DFT results

| Compound | Symmetry | System | Functional | Remark | Result | experiment |
|---|---|---|---|---|---|---|
| Cs2YAsSe | P-6m2 | +2.4% uniaxial strain along [11-20] | PBE | - | mean atomic volume 48.2 Å3/atom | - |
| Ti$_{2}$PbCaO$_{6}$ | Pmm2 | - | revTPSS | doubtful | electron band mass 0.85 m_0 | - |
| YScAlN3 | P3m1 | - | PW91 | - | directional harmonic mean hole mass ⟨1/m$_{h}$*⟩⁻¹ 0.426 m_0 | - |
| WSSe | R3m | +1.5% biaxial strain in the (0001) plane, other dimensions held | WC | - | calculated minimum direct energy gap 1.617 eV | WSSe (alloy, P63/mmc): optical gap 1.77 eV (1 layer, micro-photoluminescence peak) |
| Cu$_{2}$O | R-3m | under uniaxial strain of +2.4% in the [1-100] direction, other dimensions fixed | PBEsol | - | uniaxial stress (tension positive) 2.350 GPa | - |
| rhombohedral Ni3Se2 | R32 | -0.5% biaxial strain in the (0001) plane | PBEsol | - | (0001) out-of-plane strain 0.354 % | - |
| FeCdPBr | - | ultrathin sheet | PBEsol | not the ground state | mean NN distance 2.449 Å; thickness between the outermost atoms 3.349 Å; lattice parameter a 3.514 Å; unit-cell parameter b 4.410 Å; mean distance d$_{avg}$ of the 8 nearest atoms from the Cd site 2.736 Å | - |
| Cu$_{2}$La | P6/mmm | - | r2SCAN | - | mean atomic volume 20.6 Å3/atom | volume 20.81 Å³/atom (diffraction) |
| HfBeSi | P6$_{3}$/mmc | - | PBE | doubtful: it includes the strain energy of another functional's geometry | ΔH$_{f}$ -0.64 eV/atom | - |
| Sn$_{2}$OF$_{2}$ | C2/m | +1% (001) biaxial strain, out-of-plane dimension fixed | HSE06@PBE | doubtful: the k-points may have missed a band edge, or a crossing of bands | calculated E$_{g}$ 3.34 eV | - |
| WSe$_{2}$ | - | ultrathin sheet, isotropic in-plane strain of +4% | optB86b-vdW | - | E$_{vac}$ − E$_{CBM}$ 4.26 eV | - |
| wurtzite AlP | - | under uniaxial strain of +1% in the [1-100] direction | GW (G₀W₀@PBE) | - | calculated E$_{g}$ 2.65 eV | unstrained AlP (phase not stated): band gap 2.5 eV (rounded value) |
| LaOBiS2 | - | sheet | PBE | - | VBM depth below vacuum 5.26 eV | - |
| In3ScO6 | R3 | - | SevenNet-l3i5+D3(BJ) (machine-learned potential) | - | mean atomic volume 12.7 Å3/atom | - |
| CuInS2 | R3m | - | PET-MAD-S 1.6 (machine-learned potential) | - | mean atomic volume 19.6 Å3/atom | CuInS2 (I-42d): volume 21.20 Å³/atom (diffraction) |
| Zn$_{6}$Cr$_{6}$B | Fd-3m | - | PBE | - | mean atomic volume 13.4 Å3/atom | - |